Simulation summary

We ran HSE06 on tetragonal HfPt<sub>2</sub> in I4/mmm, No. 139 and found that its minimum optical phonon frequency ω<sub>min</sub> at the Γ point (imaginary modes negative) is 89.49 cm-1.

When Cu2O in Pn-3m (at 2 GPa) is calculated with r2SCAN, the atomic volume is 12.6 A^3/atom. Experimentally, Cu2O (Pn-3m) at ambient pressure has a volume of 12.96 Å³/atom (diffraction).

When tetragonal MgScTi in P4/nmm, No. 129 is calculated with optB88-vdW, the near-Fermi-level density of states (DOS, window half-width ≈ 0.2 eV) is 1.208 states/eV per atom.

We ran r2SCAN on monoclinic MgLi<sub>2</sub>SnSSe<sub>3</sub> in Cm, No. 8 and found that its atomic volume is 24.6 A^3/atom.

When Zr2CuGe in P4/mmm (on the lattice of Ti2CuGe) is calculated with rSCAN (remark: doubtful), the average electron speed at the Fermi level is 3.924 10⁵ m/s.

We ran PET-OMat-S (machine-learned potential) on tetragonal Ta<sub>2</sub>Pt in I4/mmm, No. 139 and found that its single-crystal elastic constant C11 is 325.4 GPa, its single-crystal elastic constant C12 is 129.1 GPa, its single-crystal elastic constant C13 is 159.8 GPa, its single-crystal elastic constant C33 is 341.8 GPa and its single-crystal elastic constant C44 is 60.67 GPa.

When orthorhombic zinc metastannate in Amm2, No. 38 is calculated with MACE-MPA-0 (machine-learned potential), the atomic volume is 17.3 A^3/atom.

We ran BEEF-vdW on monoclinic TaW<sub>2</sub>CN<sub>2</sub> in Cm, No. 8 and found that its atomic volume is 10.6 A^3/atom.

We ran PBEsol on rhombohedral Pb<sub>5</sub>SSe<sub>3</sub>Te in R3m, No. 160 and found that its minimum optical phonon frequency ω<sub>min</sub> at the Γ point (imaginary modes negative) is 32.02 cm-1, its average κ<sub>L</sub> at 300 K is 1.214 W m⁻¹ K⁻¹, its phonon thermal conductivity perpendicular to the c-axis at 300 K is 1.209 W m⁻¹ K⁻¹, its c-axis lattice thermal conductivity at 300 K is 1.223 W m⁻¹ K⁻¹ and its isotopically pure lattice thermal conductivity κ<sub>pure</sub> at 300 K, averaged over x, y and z is 1.215 W m⁻¹ K⁻¹.

We ran LDA on tetragonal VPd in P4/nmm, No. 129 and found that its formation energy is -0.19 eV per atom.

When tetragonal Ti<sub>3</sub>WRu<sub>4</sub> in P4/mmm, No. 123 is calculated with r2SCAN, the atomic volume is 14.5 A^3/atom.

We ran PBEsol on Cd6SeS5 in P-62m and found that its formation energy is -0.50 eV per atom.

When tetragonal CaMgSb in I4/mmm, No. 139 is calculated with PET-OMAD-S (machine-learned potential), the Voigt–Reuss–Hill shear modulus is 30.29 GPa, the VRH Young's modulus is 73.92 GPa, the single-crystal elastic constant C11 is 80.73 GPa, the single-crystal elastic constant C12 is 36.69 GPa, the single-crystal elastic constant C13 is 16.15 GPa and the single-crystal elastic constant C33 is 96.79 GPa.

We ran r2SCAN+D3(BJ)-ATM on monoclinic Mg<sub>4</sub>InGaAs<sub>2</sub>N<sub>8</sub> in Pm, No. 6 (remark: doubtful: it includes the strain energy of another functional's geometry) and found that its formation energy is -0.62 eV per atom.

When orthorhombic Mg<sub>2</sub>Zn<sub>3</sub>O<sub>5</sub> in Imm2, No. 44 is calculated with LDA, the electron band mass is 0.23 m_0.

We ran HSE06 on MgCdMo2N4 in P-3m1 (remark: doubtful) and found that its computed direct gap E<sub>g</sub>,dir is 1.790 eV.